As measured, PdTe (P63/mmc) has a volume of 21.17 Å³/atom (diffraction). SevenNet-0 (machine-learned potential) predicts that kotulskite (PdTe) has a V/N of 22.2 A^3/atom.

r2SCAN+SOC predicts that Hf4GaO8 (hafnium gallium oxide) (space group #216) (ε_biax = -0.5% in the (001) plane) has a V/N of 14.9 A^3/atom.

DFT-r2SCAN gives S2Se2Sn7Te3 (space group #166) a V/N of 28.4 A^3/atom.

DFT-PBEsol predicts that Ag4CuAuNb2Te8 (space group I-4m2) has a V/N of 29.7 A^3/atom.

Experiment gives CO2 (Pa-3) at ambient pressure a volume of 14.82 Å³/atom (150 K, diffraction). rev-vdW-DF2 gives CO2 (space group #136) (under 4 GPa pressure) a V/N of 11.4 A^3/atom.

DFT-PBEsol predicts that MoCu5 (space group Cmmm) has a V/N of 12.2 A^3/atom.

SevenNet-l3i5 (machine-learned potential) gives MnCoNi6 (space group Pmm2) (-0.75% uniaxial strain along [001]) a V/N of 10.9 A^3/atom.

DFT-HSE06 predicts that Zr2CoNi3Ge3 (zirconium cobalt nickel germanide) (space group #38) (ε_biax = +1% in the (001) plane) has a V/N of 14.2 A^3/atom.

DFT-PBEsol predicts that C2Ge6Si7Sn (space group #160) has a V/N of 19.1 A^3/atom.

DFT-PBEsol predicts that CuAuIn (space group Imma) has a V/N of 18.6 A^3/atom.

DFT-HSE06 predicts that PbCd3SeTe3 (space group Pmm2) has a V/N of 36.5 A^3/atom.

Experiment gives AsCV3 (Cmcm) a volume of 12.21 Å³/atom (diffraction). DFT-PBEsol predicts that AsCV3 (space group #63) has a V/N of 11.7 A^3/atom.

r2SCAN-L predicts that MgCrRh2 (space group P4/mmm) has a V/N of 14.3 A^3/atom.

rigid-ion Morse (force field) predicts that Sr2ZrTiO6 (strontium zirconium titanium oxide) (space group #14) has a V/N of 13.1 A^3/atom.

DFT-PBEsol predicts that ScFeC2 (scandium iron carbide) (space group #38) has a V/N of 10.3 A^3/atom.

DFT-PBEsol predicts that V8N (vanadium nitride) (space group #136) has a V/N of 12.1 A^3/atom.